Simulation summary

crystal, symmetry, case, functional, remark, result, expt.
wurtzite MgSe, P63mc, -, PBEsol+D4, without LO-TO splitting, top zone-centre optical mode 294 cm⁻¹, -
KLiMgO2 (potassium lithium magnesium oxide), "C2/m, No. 12", -, GGA-PBEsol, doubtful, orientationally averaged effective hole mass (harmonic average) 2.694 m_0, -
AgCuAl2O4 (silver copper aluminum oxide), "P-6m2, No. 187", "biaxially strained by -3.6% in the (0001) plane, cell otherwise fixed", r²SCAN, -, mean nearest-neighbour distance 1.888 Å; d_min(Al–first shell) 1.868 Å; largest Al–ligand distance in the first coordination shell 1.869 Å, -
MgZnBe2Se4 (magnesium zinc beryllium selenide), "I-4, No. 82", -, DD-RSH-CAM, -, theoretical E_gap 4.1 eV, -
Fe3Si, Fm-3m, -1.6% uniaxial strain along [001], HSE, -, volume per atom 12 Å^3/atom, unstrained Fe3Si (Fm-3m): volume = 11.34 Å³/atom (diffraction)
MnGa12, Im-3, -, HSE, doubtful, formation energy 0.0 eV atom⁻¹, -
KGeP, "P3m1, No. 156", -, HSE, -, theoretical E_gap 1.4 eV, -
chalcopyrite ZnSnP2, I-42d, at 1 GPa, HSE, -, theoretical E_gap 1.8 eV, "ZnSnP2 (chalcopyrite, I-42d) at ambient pressure: band gap = 1.6 eV"
intermetallic Pd4ZnCuAl2, "Cmmm, No. 65", -, GGA-PBEsol, without LO-TO splitting, top zone-centre optical mode 297 cm⁻¹, -
IrClBr3, "Cc, No. 9", -, HSE06+D3(BJ), doubtful, theoretical E_gap 0.5 eV, -
Cd2Ge2P3As, "C2, No. 5", -, GGA-PBEsol, -, formation energy -0.1 eV atom⁻¹, -
δ-TaNO, -, -, LC-ωPBE, -, theoretical E_gap 7.7 eV, "TaNO (P21/c): band gap = 2.4 eV (powder, metal-loaded photocatalyst)"